First-principles data

wurtzite indium monophosphide (#186), Bi-on-In substitution (BiIn), 1 out of 24; GW (G0W0@r2SCAN); computed widest gap near the Fermi level 0.863 eV; computed gap between filled and empty levels 0.863 eV [measured: InP (P63mc): band gap 1.42 eV (nanostructure, 300 K, photoluminescence)]